DFT results

Calculations on Ag2GaAlO4 (P-3m1) with ensemble Monte Carlo (on r²SCAN's valleys corrected by HSE06) yield an electron mobility along the field by Monte Carlo of 390 cm²/(V s), a mean energy of electrons at 300 kV/cm of 0.371 eV, a mean velocity of electrons over their first 50 nm at 300 kV/cm of 2.41 10⁷ cm/s and a drift velocity of electrons at 300 kV/cm of 2.34 10⁷ cm/s.
With r²SCAN+U, we obtain for UMoO5 (Pcca) a shear modulus of 69 GPa and a Young's modulus of 181 GPa.
Calculations on zinc blende ZnSe (F4̄3m) with HSE06 yield a formation energy of -0.88 eV per atom. Experiment gives it a formation enthalpy of -159.1 kJ/mol, or -0.8245 eV/atom (298 K).
Calculations on SrSb₃O₆ (R3̄) with r2SCAN yield a formation energy of -1.61 eV per atom.
With r2SCAN, we obtain for Ca₂NiSi (R3m) a ratio of the second-greatest to the greatest of the three principal plasma energies of 1, a share of sunlight that a flat surface absorbs of 39 %, a transmittance of daylight through a film 10 nm thick of 51 %, a plasmonic quality −ε1/ε2 at 633 nm of 0.52, a reflectance at 633 nm of 54 % and a contrast of the reflectance between polarisations at 633 nm of 8 points.
Calculations on Sc2BiTe (P63/mmc) with r2SCAN yield a shear modulus of 38 GPa and a Young's modulus of 96 GPa.
With r2SCAN, we obtain for UOsGa₃ (Pnma) a formation energy of -0.30 eV per atom.
With AMSET (on r²SCAN's bands), we obtain for HfSi2O6 (C2/c) (wavelength: 248, thickness: 2000, diameter: 80, bias: 5, gap: HSE06, bands: semilocal, hole mobility: 29) (remark: with an input set by hand) a mobility of electrons in the photodiode of 2.4 cm²/(V s).
With r2SCAN, we obtain for MgAl₂O₄ spinel (Fd3̄m) (remark: without LO-TO splitting) a highest zone-center phonon frequency of 769 cm⁻¹. Measurements on it find a highest zone-centre phonon of 768 cm⁻¹ (cubic spinel, single crystal, confocal Raman).
Calculations on Tb₃Mn₂Co₇ (R3̄m) with r2SCAN (remark: 4f moments left out) yield a net magnetic moment of 1.28 μB per atom.
Calculations on Sr2ZnSi2O7 (P-421m) with r²SCAN0 yield a calculated band gap of 6.94 eV.
Calculations on Hf₆ON₂ (P3̄1m) with r²SCAN, with independent particles yield a film's extinction coefficient k at 248 nm of 1.83 and a film's refractive index n at 248 nm of 2.22.